magnetite (Fe3O4) by PBE (remark: without LO-TO splitting) => highest zone-center phonon 599 cm⁻¹; vs expt.: highest zone-centre phonon 668 cm⁻¹ (inverse spinel, A1g Raman mode, Raman spectroscopy)
Pb2MnO4 in P-421c, on the r2SCAN+U structure by PBEsol+DMFT at 600 K, paramagnetic => theoretical band gap 2.00 eV
beryllonite (NaBePO4) by r2SCAN+D3 => volume 10.5 Å³ per atom; vs expt.: volume 10.74 Å³/atom (diffraction)
RbCu2VS4 in Ama2 by revPBE => formation energy -0.82 eV per atom
VOCl in Pmmn, at the r2SCAN+U+rVV10 geometry by HSE06 => theoretical least direct gap 3.12 eV; vs expt.: band gap 2.0 eV
defect chalcopyrite HgGa2Se4 by LDA => formation energy -0.48 eV per atom
3R-ZrCl2 in R3m by revPBE (remark: it relaxed far from the starting structure) => lattice constant a 3.441 Å, lattice constant c 26.313 Å; vs expt.: a = 3.382, c = 19.378 Å (3-layer polytype, single crystal, single-crystal X-ray diffraction)
GdIn3 in Pm-3m by optB86b-vdW => formation energy -0.47 eV per atom
diamond cubic Si by r2SCAN0 (remark: without LO-TO splitting) => highest zone-center phonon 537 cm⁻¹; vs expt.: highest zone-centre phonon 520 cm⁻¹ (Raman scattering)
rock-salt MnO in Fm-3m by SCAN => formation energy -1.81 eV per atom; vs expt.: formation enthalpy -92 kcal/mol (manganosite, 298 K)
ZnAl2O4 spinel by HSE06 => highest phonon at Γ with LO-TO splitting 837 cm⁻¹
rock-salt KF, single point on the r2SCAN geometry by r2SCAN with independent particles and HSE06's gap, where absorption reaches 1 per μm => theoretical optical gap 8.27 eV; vs expt.: band gap 11.0 eV (NaCl structure, approximate value)
C15 LaAl2 by BEEF-vdW => lattice constant a 8.137 Å; vs expt.: a = 8.12 Å (Cu2Mg type (C15))
Hg7InS6Cl5 in P-1 by PBE0 => volume 27.2 Å³ per atom; vs expt.: volume 25.02 Å³/atom (293 K, diffraction)
PbFeO(BO3) in Pnma by r2SCAN0 (remark: in its own antiferromagnetic order) => magnetic moment 0.00 μB per atom
ZrW2O8 in P213 by rev-vdW-DF2 => lattice constant a 9.244 Å; vs expt.: a = 9.155 Å (302 K, diffraction)
WTe2 in Pmn21 by PBE+D3 (remark: without LO-TO splitting) => highest zone-center phonon 234 cm⁻¹
monoclinic CuF2 in P21/c by PBEsol => formation energy -1.48 eV per atom; vs expt.: formation enthalpy -126.9 kcal/mol (298 K)
YGa2 in P6/mmm by PBE+D3 => formation energy -0.71 eV per atom; vs expt.: formation enthalpy -204 kJ/mol (give or take 0.024, by direct synthesis calorimetry)
Li2EuGeS4 in I-42m, single point on the r2SCAN geometry by PBE0 => theoretical band gap 2.86 eV; vs expt.: band gap 2.54 eV (tetragonal)
LiGaS2 in Pna21 by revPBE => lattice constant a 6.661 Å, lattice constant b 8.024 Å, lattice constant c 6.364 Å; vs expt.: a = 6.513, b = 7.863, c = 6.218 Å (diffraction, on the paper's own axes)
Nd3Ni13B2 in P6/mmm by PBE => volume 13.4 Å³ per atom; vs expt.: volume 13.14 Å³/atom (diffraction)
orthorhombic GeS by PBE (remark: of the electrons alone, at long wavelengths) => refractive index 3.35, birefringence 0.103; vs expt.: refractive index 3.267 (at 589 nm)
zero-dimensional perovskite Cs4PbBr6 in R-3c by r2SCAN0 => volume 43.5 Å³ per atom; vs expt.: volume 42.74 Å³/atom (293 K, diffraction)